Computed values

According to PBEsol+SOC, CoMoTiHf (P4mm) has a magnetic moment per atom of 0.1 μB per atom. According to HSE03, L12 GaFe$_{3}$ (Pm$\bar{3}$m) (-2% biaxial strain in the (001) plane) has a magnetic moment per atom of 2.1 μB per atom. At the rVV10 level, GaMnGe (P4/nmm) (-3.6% biaxial strain in the (100) plane, other dimensions held) shows a magnetic moment per atom of 0.6 μB per atom. Experimentally, unstrained GaMnGe (P4/nmm) has a saturation moment per atom of 0.5533 μB (4.2 K, saturation magnetization). At the LDA level, Mg3Cu2ZnO6 (Pm) shows a magnetic moment per atom of 0.0 μB per atom.